{"compound": "galena (lead sulphide)", "space_group": "Fm-3m, cubic", "measured": "band gap 0.4 eV (galena)", "method": "LDA", "calculated largest gap near EF [eV]": 0.422, "calculated HOMO-LUMO gap [eV]": 0.422}
{"compound": "Sc4O3Se3", "space_group": "R32, rhombohedral", "method": "HSE06", "calculated bandgap energy [eV]": 1.5}
{"compound": "CSi3", "space_group": "R-3", "method": "GFN1-xTB (tight binding)", "cell volume per atom [Å^3/atom]": 15}
{"compound": "Hf2TaS2Se4", "space_group": "Cm", "system": "sheet, 2 layers", "method": "PBE+D3(BJ)", "workfunction [eV]": 5.0}
{"compound": "W3MoSe6Te2", "space_group": "P3m1, trigonal", "system": "Cl incorporated on the Te sublattice (site 2 of 2), 1 of 8 replaced", "method": "r2SCAN+rVV10", "remark": "doubtful", "net spin magnetization integrated over the cell [μ_B]": 0.125, "max. atomic spin moment ms [μ_B]": 0.024}
{"compound": "Al6AsP2Sb3", "space_group": "Cm, monoclinic", "system": "(010) facet, 6.2 Å thick film", "method": "PET-OMAD-S (machine-learned potential)", "γ_surf [J/m²]": 0.7}
{"compound": "Si4C2SnGe", "space_group": "Pm", "method": "PBE", "a [Å]": 5.141, "b-axis lattice constant [Å]": 3.635, "length of lattice vector c [Å]": 7.286}
{"compound": "barium magnesium nitride BaMg2N2", "space_group": "P2/m, monoclinic", "system": "(110) facet, 10.7 Å thick film", "method": "PBE", "density of states within about 0.2 eV of the Fermi energy [states/eV per atom]": 0.094}
{"compound": "HgZnSnSe4", "space_group": "I-4", "method": "PBEsol", "theoretical density [g/cc]": 6.206, "mean NN distance [Å]": 2.495, "a [Å]": 5.799, "length of lattice vector c [Å]": 11.15, "mean Se–neighbor distance (3 nearest neighbors) [Å]": 2.556}
{"compound": "InGa2Al3As2P4", "space_group": "Cm", "method": "PBEsol", "mean As–neighbor distance (4 nearest neighbors) [Å]": 2.452, "mean P–neighbor distance (4 nearest neighbors) [Å]": 2.410}
{"compound": "Cd3ZnSeSTe2", "space_group": "Cm, monoclinic", "method": "Stillinger-Weber (force field)", "bulk modulus B [GPa]": 54}
{"compound": "Nb-Mo-Al compound Nb3Mo3Al2", "space_group": "Pmm2, orthorhombic", "method": "LDA", "E_f [eV per atom]": -0.2}
{"compound": "Ru-Co-Al compound RuCoAl4", "space_group": "R-3m, rhombohedral", "method": "PBE", "a [Å]": 4.079, "length of lattice vector c [Å]": 20.01, "theoretical density [g/cc]": 4.628, "mean NN distance [Å]": 2.466, "min. internuclear distance [Å]": 2.439}
{"compound": "barium titanium ruthenium oxide Ba2TiRuO6", "space_group": "Fm-3m, cubic", "system": "Ta incorporated on the Ti sublattice, 1 of 4 replaced", "method": "PBEsol", "substitutional energy [eV]": -0.1}
{"compound": "magnesium zinc oxide MgZn2O3", "space_group": "P3m1, trigonal", "system": "neutral missing O atom (next to 4 Zn), 24-atom supercell under +0.75% (0001) biaxial strain ({111} of the parent cubic lattice)", "measured": "MgZn2O3 (alloy, P63mc): band gap 3.99 eV (film, optical transmission)", "method": "LDA", "calculated largest gap near EF [eV]": 1.615, "calculated HOMO-LUMO gap [eV]": 1.615}
{"compound": "K2NaTaNb2O9", "space_group": "Pm, monoclinic", "method": "PBE", "excess enthalpy over a mechanical mixture of Amm2 K3TaNb2O9 and Amm2 Na3TaNb2O9 [meV per atom]": 1.622}